Calculated properties

We ran r²SCAN on SrInSi2 [#123] (P = 0.5 GPa) and found that its volume is 22.6 Å³/atom.

When Bi2RuFeO6 [#146] (-1% (0001) biaxial strain) is calculated with PET-OMat-S (machine-learned potential), the volume is 13.2 Å³/atom.

When rock salt tin monophosphide [#225] (+4.5% [001] uniaxial strain) is calculated with GGA-PBEsol, the volume is 21.6 Å³/atom.

When AuCu3-type YIn3 [#221] is calculated with GGA-PBEsol, the volume is 23.8 Å³/atom. In the lab, it shows a volume of 24.33 Å³/atom (diffraction).